{"formula": "alpha-anhydrous beryllium sulfate", "xc": "r2SCAN", "cell parameter a [angstrom]": 4.492, "lattice parameter c [angstrom]": 6.911, "crystallographic density Dx [g/cm³]": 2.502, "mean nearest-neighbour distance [angstrom]": 1.493, "experiment": "a = 4.493, c = 6.894 Å (tetragonal), density 2.443 g/cm³ (tetragonal, 298 K)"}
{"formula": "CoAgAl3", "sg": "P3m1", "xc": "r2SCAN", "bulk modulus B [GPa]": 126}
{"formula": "MoCu", "sg": "P4/mmm", "xc": "PBE", "atomic volume [A^3/atom]": 13.8}
{"formula": "B2AsSb", "sg": "P-4m2", "case": "+3.6% biaxial strain in the (001) plane", "xc": "PBEsol", "lowest optical phonon frequency at Γ (imaginary shown as negative) [cm⁻¹]": 154.3}
{"formula": "brucite MgH2O2", "case": "under uniaxial strain of +1% in the [11-20] direction, other dimensions fixed", "xc": "HSE06", "calculated direct gap Eg,dir [eV]": 6.339}
{"formula": "B2 MgAg", "sg": "Pm-3m", "xc": "RPBE", "atomic volume [A^3/atom]": 19.4, "experiment": "volume 18.00 Å³/atom (diffraction)"}
{"formula": "ScPt2Ga", "sg": "Fm-3m", "xc": "r2SCAN", "lowest optical phonon frequency at Γ (imaginary shown as negative) [cm⁻¹]": 57.54}
{"formula": "W2VN3", "sg": "P-6m2", "xc": "PBEsol", "atomic volume [A^3/atom]": 9.5}
{"formula": "YIr2Si2", "sg": "I4/mmm", "xc": "r2SCAN", "formation enthalpy [eV atom⁻¹]": -1.18}
{"formula": "YRh3Ga", "sg": "Pm-3m", "xc": "LDA", "atomic volume [A^3/atom]": 18.0}
{"formula": "Nb3MoN4", "sg": "P-6m2", "xc": "r2SCAN", "elastic modulus C33 [GPa]": 651.5, "elastic modulus C44 [GPa]": 165.0, "ν (Hill average)": 0.263, "vL (polycrystal) [km s⁻¹]": 8.351, "transverse sound velocity vt of the polycrystalline aggregate [km s⁻¹]": 4.736, "ΘD (elastic) [K]": 715.9}
{"formula": "HfTaNbN3", "sg": "I4mm", "xc": "r2SCAN", "D(E) averaged from about 0.2 eV below to about 0.2 eV above EF [states/eV per atom]": 0.319, "direction-averaged Drude plasma frequency [eV]": 7.590, "ab-plane unscreened plasma frequency [eV]": 9.242, "c-axis Drude plasma frequency [eV]": 1.408, "(ρλ)_avg over directions [10⁻¹⁶ Ω m²]": 8.296, "(ρλ)_ab [10⁻¹⁶ Ω m²]": 5.603}
{"formula": "AlGaP2", "sg": "P-4m2", "xc": "GFN1-xTB (tight binding)", "atomic volume [A^3/atom]": 21.9}
{"formula": "L12 LaSn3", "sg": "Pm-3m", "xc": "SCAN", "remark": "doubtful", "D(E) averaged from about 0.4 eV below to about 0.4 eV above EF [states/eV per atom]": 0.504}
{"formula": "B1 strontium monosulfide", "xc": "LDA", "bulk modulus B [GPa]": 58, "experiment": "bulk modulus 58 GPa"}
{"formula": "c-elemental silicon", "xc": "GW (G0W0 from PBE)", "calculated VBM–CBM gap [eV]": 1.11, "experiment": "band gap 1.1 eV (crystalline)"}
{"formula": "Cr3Ge", "sg": "Pm-3n", "xc": "PBEsol", "formation enthalpy [eV atom⁻¹]": -0.17}
{"formula": "bcc columbium", "xc": "PBEsol", "bulk modulus B [GPa]": 184, "experiment": "bulk modulus 169 GPa (298 K, isothermal, ultrasonic)"}
{"formula": "alpha-zirconium", "sg": "P6_3/mmc", "case": "(0001) in-plane biaxial strain of +2%, no out-of-plane cell relaxation", "xc": "r2SCAN", "(ρλ)_ab [10⁻¹⁶ Ω m²]": 16.50, "ρ0λ along c [10⁻¹⁶ Ω m²]": 12.41, "strain energy Es [meV per atom]": 12.30, "half-trace of the in-plane stress tensor (compression negative) [GPa]": 4.024}
{"formula": "hcp rhenium", "sg": "P6_3/mmc", "xc": "PBEsol", "remark": "without LO-TO splitting", "ω_max(Γ) [cm⁻¹]": 117}
{"formula": "TiRuAgAl", "sg": "I-4m2", "xc": "PBE", "atomic volume [A^3/atom]": 15.4}
{"formula": "AgScO2", "sg": "P6_3/mmc", "xc": "r2SCAN", "hole effective mass (harmonic mean over directions) [m_e]": 1.599}
{"formula": "chalcopyrite CuGaSe2", "sg": "I-42d", "xc": "PET-OMAD-S (machine-learned potential)", "remark": "without LO-TO splitting", "ω_max(Γ) [cm⁻¹]": 239, "experiment": "highest zone-centre phonon 257 cm⁻¹ (polarised infrared reflectivity)"}
{"formula": "L12 trititanium aluminide", "xc": "PBEsol", "D(E) averaged from about 0.4 eV below to about 0.4 eV above EF [states/eV per atom]": 1.113, "Hill shear modulus [GPa]": 71.41, "E_VRH [GPa]": 178.8, "max. Γ phonon freq. (computed cell) [cm⁻¹]": 302.6, "ΔE_mix vs. Fm-3m Al and Fm-3m Ti [meV per atom]": -312.9, "ν (Hill average)": 0.252, "experiment": "Ti3Al (P63/mmc): shear modulus 59 GPa, Poisson's ratio 0.31 (polycrystal, 298 K); Ti3Al (α2, P63/mmc): Young's modulus 145 GPa"}
{"formula": "TiMoSi", "sg": "P3m1", "xc": "PBEsol", "remark": "without LO-TO splitting", "ω_max(Γ) [cm⁻¹]": 421}
{"formula": "Ti2AlC MAX phase", "sg": "P6_3/mmc", "case": "+0.75% biaxial strain parallel to (0001)", "xc": "PBEsol", "atomic volume [A^3/atom]": 13.8}
{"formula": "fcc calcium metal", "sg": "Fm-3m", "case": "+2% biaxial strain parallel to (111)", "xc": "PBE+D4", "atomic volume [A^3/atom]": 42.5, "experiment": "unstrained Ca (Fm-3m): volume 43.63 Å³/atom (299 K, diffraction)"}
{"formula": "NaBiTe2", "sg": "R-3m", "xc": "PET-OMat-S (machine-learned potential)", "Tr(κL)/3 at 300 K [W m-1 K-1]": 0.866, "in-plane (⊥ c) lattice thermal conductivity at 300 K [W m-1 K-1]": 1.009, "phonon thermal conductivity along the c-axis at 300 K [W m-1 K-1]": 0.581, "average κL at 300 K (isotopically pure) [W m-1 K-1]": 0.869, "experiment": "NaBiTe2 (alloy, Fm-3m): thermal conductivity 0.64 W/(m K) (300 K)"}
{"formula": "B2 CoAl", "sg": "Pm-3m", "case": "at 9 GPa", "xc": "PBEsol", "bulk modulus B [GPa]": 232, "experiment": "CoAl (CsCl type, Pm-3m) at ambient pressure: bulk modulus 162 GPa"}
{"formula": "D022 tantalum trialuminide", "xc": "PBEsol", "D(E) averaged from about 0.4 eV below to about 0.4 eV above EF [states/eV per atom]": 0.190, "Hill shear modulus [GPa]": 109.5, "E_VRH [GPa]": 260.2, "max. Γ phonon freq. (computed cell) [cm⁻¹]": 397.7, "ν (Hill average)": 0.189, "vL (polycrystal) [km s⁻¹]": 6.397}
{"formula": "L12 TiZn3", "sg": "Pm-3m", "xc": "PET-OMat-S (machine-learned potential)", "atomic volume [A^3/atom]": 15.1, "experiment": "volume 15.20 Å³/atom (diffraction)"}
{"formula": "zinc silicon nitride", "sg": "P3m1", "case": "-1% biaxial strain parallel to (0001)", "xc": "PBE+D3(BJ)", "atomic volume [A^3/atom]": 10.4}